{"formula": "I6SnSr2", "sg": "P-3m1", "xc": "r²SCAN+rVV10", "magnetic moment [μ_B/atom]": 0.00}
{"formula": "BaYCo2O5", "sg": "P4/nmm", "xc": "HSE", "computed E_g [eV]": 1.60}
{"formula": "InS2Tl", "sg": "Cm", "xc": "r²SCANh", "magnetic moment [μ_B/atom]": 0.00}
{"formula": "CsBrF6", "sg": "R-3", "xc": "HSE", "computed smallest direct gap [eV]": 5.24}
{"formula": "NaNb3O8", "sg": "Ibam", "xc": "r²SCAN", "V/N [A^3/atom]": 11.2, "lab value": "volume = 11.08 Å³/atom (diffraction)"}
{"formula": "CoNiRe2Si2", "sg": "Cmcm", "xc": "r²SCAN", "V/N [A^3/atom]": 11.7}
{"formula": "CSi2ThTi2", "sg": "P4/mmm", "xc": "GGA-PBE", "V/N [A^3/atom]": 16.5}
{"formula": "AgCuB2S4", "sg": "I-4", "xc": "r²SCAN", "magnetic moment [μ_B/atom]": 0.00}
{"formula": "F4RbV", "sg": "P4/mbm", "xc": "r²SCAN", "D_calc [g/cm3]": 3.83, "E_hull (compound itself excluded from the hull) [meV per atom]": -10, "energy of cohesion [eV atom⁻¹]": 4.75}
{"formula": "AgCl5Fe", "sg": "P21/m", "xc": "r²SCAN+rVV10", "remark": "the magnetic order is undecided", "magnetic moment [μ_B/atom]": 0.57}
{"formula": "KNaTe4Tl2", "sg": "I422", "xc": "HSE", "computed smallest direct gap [eV]": 0.78}
{"formula": "AgBaClTe", "sg": "P4/nmm", "xc": "DD-r²SCANH with spin-orbit coupling", "computed E_g [eV]": 2.39}